First-principles data

* tetragonal ferrous fluoride (No. 136): WC largest spin moment on one atom 3.485 μB; vs lab value: ordered moment 4.05 μB (rutile, powder, for Fe, neutron diffraction)
* cadmium(II) iodide, two-dimensional structure: DFT (LDA) ionization energy 6.41 eV
* ferruccite (sodium fluoroborate), +2.4% shear strain between [010] and [001]: DFT-PBEsol (remark: doubtful) hole mass (harmonic mean over directions) 6.706 m_e
* rhombohedral LaScB2S6 (No. 148): DFT-r2SCAN hole mass (harmonic mean over directions) 0.721 m_e
* cubic CsLi2Sb (No. 225): PBE+D4 electron effective mass 0.38 electron masses
* orthorhombic TiCoPtAl (No. 47): DFT-PBE formation energy -0.68 eV per atom
* tetragonal Ba2BiNbO6 (No. 123), at 8 GPa: DFT (LDA) density of states within about 0.2 eV of the Fermi level 0.152 states/eV per atom
* hexagonal TiMoSe4 (No. 187), on the lattice of WMoSe4: DFT (LDA) density of states within about 0.2 eV of the Fermi level 0.282 states/eV per atom
* trigonal ScGaN2 (No. 156): PET-MAD-S 1.6 (machine-learned potential) lowest optical phonon at the zone centre (negative if imaginary) 150.2 cm⁻¹
* SnSi2C3 (Cm), +0.75% biaxial strain in the (001) plane: DFT-r2SCAN electron effective mass 0.31 electron masses
* tetragonal Pt2Ru3 (No. 139), +0.8% biaxial strain in the (001) plane: DFT-PBE lattice constant a 2.741 Å, lattice constant c 19.46 Å, density 15.75 g/cm³, mean distance to the nearest neighbour 2.707 Å, shortest distance from Pt to its first shell of neighbours 2.741 Å, longest distance from Pt to its first shell of neighbours 2.879 Å
* cubic perovskite BTO, -1% uniaxial strain along [111]: r2SCANh calculated smallest direct gap 2.899 eV; vs lab value: unstrained BaTiO3 (Pm-3m): band gap 3.41 eV (thermal gap from high-temperature equilibrium conductivity (above 600 C), conductivity minimum vs PO2)
* Bi2Te2Se, two-dimensional structure, +2% biaxial strain in its plane: PBE+D3(BJ) (remark: doubtful) ionization energy 6.02 eV
* tetragonal Hg3STe2 (No. 119): MACE-MPA-0 (machine-learned potential) volume 33.6 Å³ per atom
* orthorhombic Ta3SbO10 (No. 25): DFT-r2SCAN (remark: doubtful: it includes the strain energy of another functional's geometry) formation energy -2.60 eV per atom
* tetragonal LiBiGe2O6 (No. 123), at 3 GPa: DFT-r2SCAN lowest optical phonon at the zone centre (negative if imaginary) -219.0 cm⁻¹
* Li2TaNbO6 (R-3): DFT-PBE electron effective mass 0.63 electron masses
* monoclinic CdSnO2 (No. 11), on the lattice of PbSnO2: DFT (LDA) calculated band gap 0.53 eV
* MgH4ZnO4 (P2/m), -1.2% biaxial strain in the (100) plane: PBE+D4 calculated band gap 3.00 eV
* cubic cesium lead tribromide (No. 221): SCAN (remark: doubtful: it includes the strain energy of another functional's geometry) energy relative to the Pnma structure 27.50 meV/atom
* MnFePt (Fmm2): DFT-PBE volume 13.0 Å³ per atom
* tetragonal Sn2ZnO3 (No. 129), at 2 GPa: r2SCAN+D3(BJ) lattice constant a 3.830 Å, lattice constant c 13.15 Å, density 6.038 g/cm³, mean distance to the nearest neighbour 2.137 Å, shortest distance from Zn to its first shell of neighbours 1.974 Å, longest distance from Zn to its first shell of neighbours 1.974 Å
* orthorhombic Tl4AgInH8 (No. 65), on the lattice of Cs4AgInH8: DFT-PBE mean distance to the nearest neighbour 2.089 Å, mean distance from the Tl site to its 8 nearest neighbours 3.277 Å
* Sb4S3Te3 (C2/m), +1% biaxial strain in the (001) plane: DFT (LDA) energy relative to the unstrained cell 1.191 meV/atom, mean in-plane stress, positive in tension 0.650 GPa
* hexagonal GaVS2Se2 (No. 187): r2SCAN+rVV10 density of states within about 0.2 eV of the Fermi level 0.484 states/eV per atom, spin polarisation near the Fermi level -46.71 %, largest spin moment on one atom 1.123 μB
* orthorhombic Nb2WGe6 (No. 21): RPBE formation energy -0.11 eV per atom
* monoclinic Sc4InAl2GaN8 (No. 10), +1% uniaxial strain along [010]: r2SCAN+rVV10 hole mass (harmonic mean over directions) 0.343 m_e
* hexagonal molybdenum ditelluride, +2% biaxial strain in the (0001) plane: GW (G₀W₀@PBE) calculated smallest direct gap 1.151 eV; vs lab value: unstrained MoTe2 (P63/mmc): smallest direct gap 1.03 eV (room-temperature photoluminescence)
* L10 NiFe, +0.75% uniaxial strain along [001]: DFT-r2SCAN calculated band gap 0.00 eV
* TiMn6P4 (P-6m2): DFT-PBE magnetic moment 0.66 μB per atom
* monoclinic SnGe3O8 (No. 3), -1% uniaxial strain along [001]: DFT-PBEsol lowest optical phonon at the zone centre (negative if imaginary) 161.1 cm⁻¹, mean electronic relative permittivity 4.620, long-wavelength refractive index (mean over directions) 2.150
* stannite Cu2HgSiTe4 (No. 121), -3.6% biaxial strain in the (001) plane: DFT-PBEsol lowest optical phonon at the zone centre (negative if imaginary) 33.76 cm⁻¹